Simulation summary

## MgZn2O3 [Imm2], +1.6% biaxial strain in the (001) plane
HSE06@PBE results
calculated band gap: 3.3 eV
lab value: MgZn2O3 (alloy, P63mc): band gap 3.99 eV (film, optical transmission)

## ZnSiN2 [P-6m2]
PBE+D3(BJ) results
remark: doubtful: the cell is unstable against strain in DFT
elastic constant C11: 294.9 GPa
elastic constant C12: 371.7 GPa
elastic constant C13: -0.35 GPa
elastic constant C33: 143.1 GPa
elastic constant C44: 7.46 GPa